Simulation summary

Formula	Symmetry	Functional	Result	lab value
lead chromate	I4<sub>1</sub>/amd, tetragonal	PBE	atomic volume 16.3 Å^3/atom	PbCrO4 (P21/c): volume = 14.67 Å³/atom (diffraction)
Tl2Ag2TeS	Pm	r2SCAN+rVV10	atomic volume 25.6 Å^3/atom	-
Bi<sub>2</sub>MgSe<sub>4</sub>	R-3m, rhombohedral	r2SCAN+rVV10	formation energy per atom -0.72 eV per atom	-
RaPbCl6	R-3	r2SCAN+rVV10	mean Li half-cell voltage on discharge to 1.5 V 3.09 V; specific capacity Q for Li at potentials ≥ 1.5 V 166 mAh/g; ΔV/V (Li half-cell, discharged to 1.5 V) 17 %	-